Computed values

Compound & Space group & Case & Theory & Remark & Volume [Å³ per atom] & observed \\
\hline
GeSi$_{2}$ & #12 & -3% biaxial strain in the (001) plane & GGA-PBEsol & - & 20.1 & - \\
WCoPtNi & #47 & - & GGA-PBEsol & - & 12.7 & - \\
LuNbC$_{2}$ & #166 & - & LDA+U & - & 11.9 & - \\
InAlPSb & R3m & - & LDA & - & 26.5 & - \\
TiNiGe half-Heusler & - & - & GGA-PBEsol & - & 14.6 & - \\
Na$_{4}$BaN$_{2}$ & #141 & at 6 GPa & PW91 & - & 19.5 & - \\
W$_{3}$TiS$_{4}$Se$_{4}$ & #187 & - & PBE+D3(BJ) & - & 18.8 & - \\
ZrCo$_{4}$Al$_{8}$ & #139 & - & GGA-PBE & - & 13.9 & - \\
HfTaSi$_{2}$ & #123 & - & MACE-MPA-0 (machine-learned potential) & - & 17.7 & - \\
RbNbO$_{3}$ & #99 & - & GGA-PBEsol & doubtful: the cells may differ in a second way, such as a distortion that only some of them made, so their differences needn't come from the stated change & 15.9 & RbNbO3 (P-1): volume 17.27 Å³/atom (diffraction) \\
CrCuSeTe & #156 & +1.6% uniaxial strain along [0001] & GGA-PBEsol & - & 18.8 & - \\
Ta2Nb3C5 & C2/m & - & r²SCAN & - & 11.2 & - \\
SrMg$_{2}$N$_{2}$ & #99 & -1.5% uniaxial strain along [100] & GGA-PBEsol & - & 16.0 & - \\
W$_{4}$S$_{3}$Se$_{4}$Te & #156 & at 2 GPa & PET-OMat-S+D3(BJ) (machine-learned potential) & - & 18.9 & - \\
NbZr2O6 & P-3m1 & -0.5% biaxial strain in the (11-20) plane & PET-OMat-S (machine-learned potential) & - & 10.9 & - \\
ScGaGeSiO7 & P1 & - & GGA-PBEsol & - & 11.3 & - \\